DFT results

r2SCAN+rVV10 run on TlSe(111) surface [Fm-3m, no. 225] finished: work function = 4.1 eV
G0W0 with spin-orbit coupling run on α-PbO2-type SnO2 finished: calculated band gap = 3.6 eV [measured: SnO2 (Pbcn): band gap = 3.74 eV (film, optical transmission)]